DFT-HSE06 run on hexagonal SrAuSn in P6₃/mmc, hexagonal (remark: doubtful: it includes the strain energy of another functional's geometry) finished: ΔEf = -0.67 eV atom⁻¹
PET-OMAD-S (machine-learned potential) run on orthorhombic TiMo in Cmm2, orthorhombic finished: ΔEf = -0.05 eV atom⁻¹
LAK run on V₂CSn MAX phase (remark: doubtful: it includes the strain energy of another functional's geometry) finished: ΔEf = -0.28 eV atom⁻¹
DFT-HSE06 run on rhombohedral In₇NAs₆ in R3m, rhombohedral (remark: doubtful: it includes the strain energy of another functional's geometry) finished: ΔEf = -0.18 eV atom⁻¹
rev-vdW-DF2 run on tetragonal ZrW₂B₂ in I4/mmm, tetragonal (remark: doubtful: it includes the strain energy of another functional's geometry) finished: ΔEf = -0.34 eV atom⁻¹
mBEEF run on tetragonal Ca₂ZnPtN in P4/mmm, tetragonal finished: ΔEf = -0.61 eV atom⁻¹
r2SCAN+SOC run on IrRhIn2 in Pmmm finished: ΔEf = -0.32 eV atom⁻¹
DFT-PBEsol run on Mg2Ir2P in P4/mbm finished: ΔEf = -0.42 eV atom⁻¹
DFT-r2SCAN run on Li2Sc2STe3 in C2 finished: ΔEf = -1.36 eV atom⁻¹
DFT-r2SCAN run on tetragonal MnFe₂Ru in I4/mmm, tetragonal finished: ΔEf = 0.55 eV atom⁻¹
DFT-PBEsol run on CaAlSiO4F in C2/c finished: ΔEf = -3.22 eV atom⁻¹ [measured: formation enthalpy = -2728 kJ/mol (298.15 K, thermodynamic retrieval using the calorimetric entropy)]
MACE-MPA-0 (machine-learned potential) run on orthorhombic VPt₂ in Cmcm, orthorhombic finished: ΔEf = -0.50 eV atom⁻¹ [measured: VPt2 (Immm): formation enthalpy = -111.6 kJ/mol (direct synthesis calorimetry at 1473 K)]
DFT-r2SCAN run on orthorhombic Au₃Zn in Cmmm, orthorhombic finished: ΔEf = -0.10 eV atom⁻¹
DFT-HSE06 run on monoclinic RuCuAl₂ in Cm, monoclinic (remark: doubtful: it includes the strain energy of another functional's geometry) finished: ΔEf = -0.58 eV atom⁻¹
DFT (LDA) run on rhombohedral InHBrI in R3m, rhombohedral finished: ΔEf = -0.48 eV atom⁻¹
PET-OMAD-S (machine-learned potential) run on trigonal AuPt₂ in P-3m1, trigonal finished: ΔEf = 0.04 eV atom⁻¹